First-principles data

## ordered ScSe0.2S0.8 in Immm, uniaxial strain ∥ [100]: -1%
HSE06 results
volume: 17.9 Å³ per atom

## TiPt3Au2 in Cmmm
PBEsol results
volume: 15.5 Å³ per atom

## Zr6PdSe2 in P-62m
HSE06 results
volume: 19.9 Å³ per atom

## alpha-tungsten monoboride in I41/amd, uniaxial strain ∥ [100]: +4.5%
AM05 results
volume: 10.4 Å³ per atom
experimental value: unstrained WB (I41/amd): volume 10.27 Å³/atom (diffraction)

## C2H7N3O2 in P-1, external pressure of 1 GPa
PET-OMAD-S+D3(BJ) (machine-learned potential) results
volume: 7.2 Å³ per atom
experimental value: C2H7N3O2 (P-1) at ambient pressure: volume 7.98 Å³/atom (293 K, diffraction)

## CdMg3Se2Te2 in R3m
HSE06 results
volume: 30.5 Å³ per atom

## Mo2RuTe4 in P-1
HSE06 results
volume: 25.4 Å³ per atom

## K2Au2SnTe4 in C222
r²SCAN results
volume: 33.3 Å³ per atom

## HfNb2Pd15Si3 in Cmmm, uniaxial strain ∥ [010]: +0.8%
PBEsol results
volume: 15.1 Å³ per atom

## SrIr2P2 in I4/mmm, uniaxial strain ∥ [110]: -1.5%
SG4 results
volume: 18.0 Å³ per atom

## Cd2FeHgTe4 in Pmm2, +2.25% uniaxial strain along [010]
PET-OMat-S (machine-learned potential) results
volume: 34.7 Å³ per atom

## FeRh3Ni3 in I4mm
PET-OMat-S (machine-learned potential) results
volume: 12.4 Å³ per atom

## Ir2Si in Fm-3m
r²SCAN results
volume: 14.8 Å³ per atom

## Sn2Ge5S7 in R-3m
r²SCAN results
volume: 20.9 Å³ per atom

## MnFePtNi9 in P4mm
SevenNet-l3i5 (machine-learned potential) results
volume: 11.4 Å³ per atom

## Pt2NiPdTe8 in P-1
rVV10 results
volume: 25.9 Å³ per atom

## Pd2Ga in I4/mcm
r²SCAN results
volume: 15.0 Å³ per atom
experimental value: Pd2Ga (Pnma): volume 14.54 Å³/atom (diffraction)

## In2Al5As6Sb in R3m, uniaxial strain ∥ [1-100]: +1.5%
r²SCAN results
volume: 25.4 Å³ per atom

## MgCdZn2S4 in R3m
PET-OMAD-S (machine-learned potential) results
volume: 21.4 Å³ per atom

## SrSi2-type barium silicide, external pressure of 4.5 GPa
LDA results
volume: 22.8 Å³ per atom
experimental value: BaSi2 (P-3m1) at ambient pressure: volume 25.20 Å³/atom (diffraction)

## RaMgPH in P3m1
SCAN+rVV10 results
volume: 22.4 Å³ per atom

## In2Ga2GeO8 in C2/m
r²SCAN results
volume: 12.5 Å³ per atom

## C4H10N2O2 in Pnma, (100) plane strained biaxially by -0.8%
rVV10 results
volume: 9.3 Å³ per atom
experimental value: unstrained C4H10N2O2 (Pnma): volume 10.03 Å³/atom (293 K, diffraction)

## Li2O in Pnma, at 12 GPa
PBEsol results
volume: 6.8 Å³ per atom
experimental value: Li2O (Fm-3m) at ambient pressure: volume 8.23 Å³/atom (diffraction)

## scheelite-type barium molybdate(VI)
HSE06 results
volume: 16.8 Å³ per atom
experimental value: volume 16.67 Å³/atom (298 K, diffraction)

## Rb2WClI2Br3 in Fmm2, uniaxial strain ∥ [100]: -0.5%
r²SCAN results
volume: 35.0 Å³ per atom

## Ca2Pt2GaSn3 in Cm, external pressure of 1.5 GPa
PET-OMAD-S (machine-learned potential) results
volume: 20.9 Å³ per atom

## HgGe2SnTe4 in Cmmm
PBEsol results
volume: 27.3 Å³ per atom

## HfZrAg8 in C2/m, +3.6% uniaxial strain along [100]
PBEsol results
volume: 17.7 Å³ per atom

## Bi3As5Te6 in Pm, (001) plane strained biaxially by -2%
MACE-MPA-0+D3(BJ) (machine-learned potential) results
volume: 28.2 Å³ per atom

## MnAl2Ge in Cmcm, spins antiparallel between neighbouring (100) planes
r²SCAN results
volume: 15.1 Å³ per atom

## C8H5ClN4 in P-1
rVV10 results
remark: doubtful: the cell isn't fully relaxed
volume: 11.0 Å³ per atom
experimental value: volume 11.48 Å³/atom (187 K, diffraction)